Simulation summary

When a neutral Cu interstitial in HgZnSeTe (R3m) (28-atom cell) is calculated with GGA-PBEsol, the max. displacement of host atoms is 0.180 angstrom.

When palladium substituting for platinum (Pd_Pt) in Cu3Au-type Pt3Zn (1 in 24) is calculated with GGA-PBEsol, the density of electronic states g(E) within roughly 0.4 eV on either side of the Fermi level is 0.759 states/eV per atom.

We ran WC on B substituting for Se (3-fold site) in Chevrel-phase Mo6InSe8 (R-3) (1 in 16) (remark: doubtful: it includes the strain energy of another functional's geometry) and found that its substitution energy E_sub is 2.93 eV.

We ran vdW-DF-C09 on a sheet of orthorhombic GeS (Pnma) (2 layers) and found that its EA is 3.60 eV. In the lab, GeS (Pnma) shows an electron affinity of 4.11 eV (photoemission ionisation energy minus band gap).

We ran r²SCAN+D3(BJ) on the (100) La4N2S3 surface (Pnnm, orthorhombic) (13.6 Å film) and found that its E_surf is 1.35 J/m².

We ran r²SCAN on carbon substituting for nitrogen (C_N) (site 4 of 4) in tritin tetranitride (P31c, trigonal) (1 in 16) and found that its M_tot per cell is 1 μ_B and its highest spin moment of any atom is 0.426 μ_B.

We ran PET-OMAD-S (machine-learned potential) on a neutral aluminum monovacancy (V_Al) (site 2 of 3) in WAl5 (P6_322, hexagonal) (36-atom cell, Al-rich) and found that its formation energy E_f is 1.59 eV.

We ran r²SCAN on a neutral manganese monovacancy (V_Mn) in Heusler MnNi2In (32-atom cell) and found that its density of electronic states g(E) within roughly 0.4 eV on either side of the Fermi level is 0.539 states/eV per atom, its spin polarisation in the vicinity of the Fermi level is -36.91 %, its M_tot per cell is 36.11 μ_B and its highest spin moment of any atom is 3.922 μ_B.

We ran GGA-PBE on Y2ScInN4 (C2/m, monoclinic) (remark: doubtful: it includes the strain energy of another functional's geometry) and found that its E_f is -1.43 eV/atom.

When copper substituting for zinc (Cu_Zn) in Mg3ZnO4 (P4/mmm, tetragonal) (1 in 4) is calculated with PBEsol0, the computed energy of the lowest unoccupied state relative to the highest occupied state is 3.512 eV, the M_tot per cell is 1 μ_B and the highest spin moment of any atom is 0.721 μ_B.

When the (110) Li2AgIn surface (F-43m, cubic) (11.5 Å film) is calculated with SevenNet-l3i5 (machine-learned potential), the E_surf is 0.51 J/m².

We ran MACE-MPA-0 (machine-learned potential) on aluminum substituting for germanium (Al_Ge) (site 1 of 2) in Ge5SiN8 (I-4, tetragonal) (1 in 10) and found that its substitution energy E_sub is -1.97 eV.

We ran GGA-PBEsol on the (010) HfTi2N3 surface (C2/c, monoclinic) (9.2 Å film) and found that its density of electronic states g(E) within roughly 0.2 eV on either side of the Fermi level is 0.410 states/eV per atom.

When Ag substituting for Li in Na2LiAlH6 (Fm-3m) (1 in 4) is calculated with GGA-PBE, the computed widest band gap in the vicinity of the Fermi level is 1.128 eV and the computed energy of the lowest unoccupied state relative to the highest occupied state is 1.128 eV.

We ran GGA-PBEsol on InGaAlN3 (Imm2) and found that its a is 3.257 angstrom, its lattice parameter b is 3.259 angstrom and its c is 13.91 angstrom.

When SnPbAl4O8 (Pm, monoclinic) is calculated with SevenNet-0+D3(BJ) (machine-learned potential), the E_f is -2.56 eV/atom.

We ran SevenNet-l3i5 (machine-learned potential) on Ga3Nb3N8 (Pm, monoclinic) and found that its E_f is -0.53 eV/atom.

We ran HSE06@PBE on CdZnSe2 (Pmc2_1, orthorhombic) and found that its computed Eg^dir is 1.711 eV. In experiments on CdZnSe2 (alloy, F-43m), the band gap is 2.1 eV (experimental value quoted from Adachi's 2009 compilation).

We ran GGA-PBEsol on the (11-20) Au2In3Sn surface (R3m, rhombohedral) (4.6 Å film) and found that its mean NN distance is 2.814 angstrom, its z_max − z_min of the slab's atomic positions is 2.602 angstrom and its closest atom–atom distance is 2.799 angstrom.

When the (11-20) scandium orthoaluminate surface (R-3, rhombohedral) (7.6 Å film) is calculated with GGA-PBE, the E_surf is 1.40 J/m².

We ran GGA-PBE on the (100) In5PAs4 surface (I-4m2, tetragonal) (6.5 Å film) and found that its ionization potential (IP) is 4.94 eV.

We ran LDA on manganese substituting for lithium (Mn_Li) (site 1 of 2) in Li2TaNbO6 (R3, rhombohedral) (1 in 8) (remark: doubtful: the moment doesn't fit the electron count, so bands are partly filled on this k-mesh) and found that its M_tot per cell is 5.22 μ_B and its highest spin moment of any atom is 4.092 μ_B.

We ran GGA-PBE on a (110) film of RuTi (about 9 Å thick, with Nb for the outermost Ti) and found that its vacuum work function is 4.49 eV.

We ran r²SCAN+rVV10 on a neutral Cd vacancy in CdHgS2 (R3m) (28-atom cell, from the pure elements) and found that its formation energy E_f is 4.13 eV.

When a neutral cadmium monovacancy (V_Cd) in CdHgZnTe3 (Imm2, orthorhombic) (30-atom cell, from the pure elements) is calculated with PET-OMAD-S (machine-learned potential), the formation energy E_f is 2.01 eV.

When a neutral Pb vacancy in PbSnS2 (P-1) (32-atom cell) is calculated with GGA-PBEsol, the mean radial displacement of the defect's first coordination shell (positive outward) is 0.104 angstrom and the max. displacement of host atoms is 0.172 angstrom.

We ran GGA-PBEsol on the (11-20) surface of TaNbN2 (P-6m2) (4.4 Å film) and found that its mean NN distance is 2.094 angstrom, its z_max − z_min of the slab's atomic positions is 2.776 angstrom and its closest atom–atom distance is 2.038 angstrom.

We ran GGA-PBEsol on the (010) FeB-type titanium monosilicide surface (Pnma, orthorhombic) (7.2 Å film) and found that its mean NN distance is 2.440 angstrom, its z_max − z_min of the slab's atomic positions is 5.646 angstrom and its closest atom–atom distance is 2.354 angstrom.

When YScAl2N4 (I-4m2, tetragonal) is calculated with LDA, the volume is 10.6 Å^3/atom.

We ran r²SCAN+SOC on the (110) LaAg2 surface (Imma, orthorhombic) (10.0 Å film) (remark: doubtful: it includes the strain energy of another functional's geometry) and found that its E_surf is 1.01 J/m².

When a neutral H interstitial in La4Ti3O12 (R-3) (38-atom cell) is calculated with GGA-PBE (remark: doubtful), the M_tot per cell is 1 μ_B.

When a neutral N vacancy in Al2NP (R3m) (28-atom cell) is calculated with mBJ, the highest spin moment of any atom is 0.050 μ_B.